Within DFT-PBEsol, alpha-elemental tin (space group Fd-3m) is found to have a volume of 34.7 Å³ per atom. As measured, it has a volume of 34.19 Å³/atom (diffraction).

Within DFT (r2SCAN), ordered Na0.25Rb0.75H (space group Pmmm) is found to have a volume of 23.8 Å³ per atom.

Within SevenNet-0 (machine-learned potential), InN3ScY (space group C2/m) (C2/m order with 57% unlike pairs) is found to have a volume of 13.2 Å³ per atom.

CHg4I4 (space group I4/mmm) was studied in SevenNet-l3i5 (machine-learned potential), where its volume equals 28.4 Å³ per atom.

IrNbPtW (space group Pmm2) was studied in DFT-PBE, where its volume equals 15.8 Å³ per atom.

CNbTa (space group P3m1) (+2.4% uniaxial strain along [1-100]) was studied in DFT-PBE, where its volume equals 14.2 Å³ per atom.

Within DFT-PBEsol, AlAs5In6Sb2 (space group Cm) (+0.5% uniaxial strain along [010]) is found to have a volume of 29.2 Å³ per atom.

Sn5ZnO6 (space group Pmm2) was studied in PET-OMat-S+D3(BJ) (machine-learned potential), where its volume equals 17.2 Å³ per atom.

Within PET-OMAD-S (machine-learned potential), tetragonal caesium superoxide (space group I4/mmm) (at 1.5 GPa) is found to have a volume of 21.0 Å³ per atom. Experiment gives CsO2 (I4/mmm) at ambient pressure a volume of 24.55 Å³/atom (diffraction).

Within DFT-PBEsol, monoclinic WO3 (space group P21/c) (-2% uniaxial strain along [010]) is found to have a volume of 13.4 Å³ per atom. In experiments on unstrained WO3 (P21/c), the volume is 13.22 Å³/atom (diffraction).

AsMoP (space group Cm) was studied in DFT (r2SCAN), where its volume equals 15.8 Å³ per atom.

MoS3TaTe (space group P3m1) was studied in PBE+D3(BJ), where its volume equals 19.5 Å³ per atom.

Within DFT-PBEsol, PtSe (space group Fm-3m) is found to have a volume of 17.7 Å³ per atom.

ordered Hf0.5Ti0.5O2 (space group P-42_1m) (-2.4% biaxial strain in the (110) plane) was studied in PET-OMat-S+D3(BJ) (machine-learned potential), where its volume equals 11.1 Å³ per atom.

AlAs6Ga2In3 (space group P31m) was studied in PBE+D4, where its volume equals 25.8 Å³ per atom.

Within DFT-PBEsol, BaMg2Pb2 (space group P4/nmm) is found to have a volume of 29.8 Å³ per atom. When it is measured, the volume is 30.27 Å³/atom (diffraction).